Computed values

compound, space group, theory, remark, formation energy per atom [eV atom⁻¹], experiment
hexagonal Au₅Ca, P6/mmm, DFT-PBEsol, -, -0.40, -
trigonal BiLaO₆Zr, P312, DFT-PBEsol, -, -2.45, -
orthorhombic Cd₂Hg₂S₃Se, Pmm2, DFT (r2SCAN), -, -0.51, -
ZrPdIn2, P4/mmm, DFT-PBEsol, -, -0.49, -
SrSb, P63/mmc, TM, -, -0.96, -
KLaHf2O6, P4/mmm, SevenNet-0 (machine-learned potential), -, -3.33, -
Ba2GaBiO6, Fm-3m, DFT-PBEsol, -, -2.07, -
orthorhombic Sb₂SiZn, Pna2₁, optB88-vdW, doubtful: it includes the strain energy of another functional's geometry, 0.13, -
cubic AgCoCuTi, F-43m, MACE-MPA-0 (machine-learned potential), -, 0.08, -
monoclinic Ca₂PbSe₂SrTe₂, P2/m, DFT-PBEsol, -, -1.45, -
tetragonal Au₂Ti₃W, P4/mmm, vdW-DF-cx, doubtful: it includes the strain energy of another functional's geometry, -0.31, -
cubic CuGaLaMg, F-43m, hybrid DFT (HSE06), -, -0.38, -
monoclinic ordered IrSi₁.₅Ge₀.₅, Pm, PET-OMat-S (machine-learned potential), -, -0.37, -
trigonal manganese disulfide (MnS₂), P-3m1, rVV10, -, -0.70, "MnS2 (Pa-3): formation enthalpy = -210 kJ/mol (298 K, thermochemical tables)"
BaSc3Al8, P3m1, SCAN, doubtful: it includes the strain energy of another functional's geometry, -0.34, -
orthorhombic RuSiZr, Pnma, DFT (LDA), doubtful: it includes the strain energy of another functional's geometry, -0.95, -
Ti2MoGe2Si4, C222, DFT (r2SCAN), -, -0.42, -
trigonal AsBrSe, P3m1, HSE06+D3(BJ), doubtful: it includes the strain energy of another functional's geometry, -0.33, -
rhombohedral HSe₂Y, R3m, DFT-PBEsol, -, -0.81, -
hexagonal CuP₂Zr₆, P-62m, DFT-PBEsol, -, -0.80, -
orthorhombic silver gallium selenide (AgGaSe₂), Pmn2₁, hybrid DFT (HSE06), doubtful: it includes the strain energy of another functional's geometry, -0.49, "AgGaSe2 (I-42d): formation enthalpy = -239.4 kJ/mol (298 K, EMF)"
hexagonal Rh₃W, P6₃/mmc, DFT (LDA), -, -0.31, -
InGa2Al3As6, P3m1, DFT (LDA), doubtful: it includes the strain energy of another functional's geometry, -0.35, -
rhombohedral SbSc₂Se, R3m, mBEEF, -, -1.24, -